Cu2PtMn (space group #139) by PET-OMat-S (machine-learned potential) → volume per atom 13 Å³/atom
CoPtGe4 (space group R-3m) by PET-OMat-S (machine-learned potential) → volume per atom 17 Å³/atom
CaRe2O8 (space group C2/m) by r2SCAN+D3(BJ) → volume per atom 16 Å³/atom
Cu2Ba2S3O (space group #69) by r²SCAN → volume per atom 22 Å³/atom
In5AsSb4 (space group #44) by GGA-PBEsol → volume per atom 33 Å³/atom
Mo2SSe3 (space group #6) by rev-vdW-DF2 → volume per atom 20 Å³/atom
Cu3Ti2 (space group #139) by HSE → volume per atom 14 Å³/atom [measured: volume = 13.77 Å³/atom (diffraction)]
Co2TbB2 (space group #139) by GGA-PBEsol (remark: not the ground state) → volume per atom 11 Å³/atom
silver chloride (space group #136) by LDA → volume per atom 25 Å³/atom [measured: AgCl (Fm-3m): volume = 21.33 Å³/atom (diffraction)]
Be2Cu4SnGeS8 (space group C2) by GGA-PBEsol (remark: doubtful: it relaxed to a cell whose proportions differ from the given one's by over 8%) → volume per atom 18 Å³/atom
In2BiSe (space group Fddd) by GGA-PBEsol → volume per atom 27 Å³/atom
KCsH2Br4 (space group #97) by r²SCAN → volume per atom 32 Å³/atom
Ta3SiGe5 (space group #5) by GGA-PBEsol → volume per atom 16 Å³/atom
Pt5Ru (space group #123) by r²SCAN → volume per atom 15 Å³/atom
CuK2Rb3As2 (space group #166) by HSE → volume per atom 33 Å³/atom
Ru4Ca4BC3 (space group #107) by r²SCAN → volume per atom 19 Å³/atom